Computed values

rigid-ion Morse (force field) predicts that MgAl2SiO6 (P-6m2) (at 3 GPa) has a mean atomic volume of 9.4 Å^3/atom.

MACE-MPA-0 (machine-learned potential) predicts that Zr4CoHg (I422) has a mean atomic volume of 20.5 Å^3/atom.

GGA-PBEsol gives Al4CdO7 (C2/c) (uniaxially strained by +2.4% along [100]) a mean atomic volume of 12.3 Å^3/atom.

PW91 gives Si2Sn (I4/mmm) a mean atomic volume of 19.9 Å^3/atom.

PBE+U gives AgCu3F12V2 (Cmmm) a mean atomic volume of 13.5 Å^3/atom.

GGA-PBEsol predicts that Al3As3InN (Cm) (+2% biaxial strain parallel to (001)) has a mean atomic volume of 20.4 Å^3/atom.

GFN1-xTB (tight binding) predicts that Mo3NbS7Se (P3m1) (remark: doubtful: it relaxed to a cell whose proportions differ from the given one's by over 8%) has a mean atomic volume of 17.6 Å^3/atom.

MACE-MPA-0 (machine-learned potential) gives Ba3SnTi2O9 (P4/mmm) a mean atomic volume of 13.6 Å^3/atom.

GGA-PBEsol gives AuBiO8Te2 (P2) (at 12 gigapascals) a mean atomic volume of 12.6 Å^3/atom.

GGA-PBE gives ordered PdNiGe0.5Si1.5 (Pm) (-1.5% biaxial strain parallel to (001)) a mean atomic volume of 13.9 Å^3/atom.

GGA-PBEsol predicts that BrI2PbRb (Pmmm) (at 4 gigapascals) has a mean atomic volume of 36.3 Å^3/atom.

PBE+D3(BJ) predicts that MoS3SeTa (P3m1) has a mean atomic volume of 18.6 Å^3/atom.

PET-MAD-S 1.6 (machine-learned potential) gives As4CMoW4 (P3m1) (-0.75% biaxial strain parallel to (11-20)) a mean atomic volume of 14.7 Å^3/atom.

PET-OMat-S (machine-learned potential) predicts that Ni3PdSi4 (Pm) (uniaxially strained by +2.4% along [001]) has a mean atomic volume of 12.9 Å^3/atom.

GGA-PBE gives NaMn2InTe4 (I-42m) a mean atomic volume of 34.4 Å^3/atom.

PET-OMAD-S (machine-learned potential) predicts that Hg2MgTe3 (I-4m2) (uniaxially strained by -0.8% along [110]) has a mean atomic volume of 34.2 Å^3/atom.

LDA predicts that half-Heusler CoNbSb (+2.4% biaxial strain parallel to (001)) has a mean atomic volume of 17.2 Å^3/atom.

In experiments on unstrained HgTe (F-43m), the volume is 34.01 Å³/atom (diffraction). PET-OMat-S+D3(BJ) (machine-learned potential) gives mercury telluride (P3221) (+2% biaxial strain parallel to (0001)) a mean atomic volume of 31.0 Å^3/atom.

SevenNet-0 (machine-learned potential) predicts that ordered Sn0.5Si0.5O2 (P21) has a mean atomic volume of 16.6 Å^3/atom.

GGA-PBEsol gives Cu2ZnO4 (I41/amd) a mean atomic volume of 10.9 Å^3/atom.

When HgLi3 (Fm-3m) is measured, the volume is 17.65 Å³/atom (diffraction). GGA-PBEsol predicts that HgLi3 (Pm-3m) has a mean atomic volume of 17.1 Å^3/atom.

PBE+D3(BJ) gives AlB5Sb6 (Amm2) a mean atomic volume of 22.9 Å^3/atom.

r²SCAN gives PbSn9 (C2) a mean atomic volume of 28.1 Å^3/atom.

BLYP gives N3Nb2Zr (Immm) a mean atomic volume of 11.8 Å^3/atom.

As measured, unstrained Cs2O (R-3m) has a volume of 33.10 Å³/atom (diffraction). r²SCAN predicts that anti-CdCl2-type cesium oxide (R-3m) (-0.75% biaxial strain parallel to (0001)) has a mean atomic volume of 34.2 Å^3/atom.

GGA-PBEsol predicts that GaAlP2 (R3m) has a mean atomic volume of 20.5 Å^3/atom.

When unstrained K6Si2O7 (P21/c) is measured, the volume is 17.05 Å³/atom (diffraction). GGA-PBE predicts that K6Si2O7 (P21/c) (+1.5% biaxial strain in the (100) plane) has a mean atomic volume of 18.1 Å^3/atom.

r2SCAN+rVV10 predicts that HfTe2 (P-3m1) (-4.5% uniaxial strain along [1-100]) has a mean atomic volume of 30.0 Å^3/atom.

In the lab, CoHf (Pm-3m) shows a volume of 15.84 Å³/atom (diffraction). GGA-PBEsol gives B2 CoHf (Pm-3m) (remark: not the ground state) a mean atomic volume of 15.1 Å^3/atom.

Measurements on unstrained Pt (Fm-3m) find a volume of 15.09 Å³/atom (diffraction). GGA-PBE predicts that hexagonal close-packed platinum (+1.5% biaxial strain parallel to (0001)) has a mean atomic volume of 16.0 Å^3/atom.

GGA-PBEsol gives ordered HgS0.25Se0.25Te0.5 (P3m1) a mean atomic volume of 30.8 Å^3/atom.

As measured, RhTe (P63/mmc) has a volume of 19.51 Å³/atom (diffraction). r²SCAN predicts that RhTe (P63/mmc) has a mean atomic volume of 20.1 Å^3/atom.